Measurements on unstrained LuTaO4 (P2/c) find a volume of 11.92 Å³/atom (diffraction). We ran HSE06 hybrid DFT on LuTaO4 (P2/c) (+2.4% uniaxial strain along [010]) and found that its V/N is 12.6 Å^3/atom.